Simulation summary

Crystal, Symmetry, Case, measured, Functional, Calculated minimum direct band gap [eV]
silicon dioxide, I4_1/amd, "(100) biaxial strain, ε = +4.5%", "unstrained SiO2 (P42/mnm): optical gap 8.75 eV (single crystal, 290 K, optical absorption threshold)", PBEsol, 5.514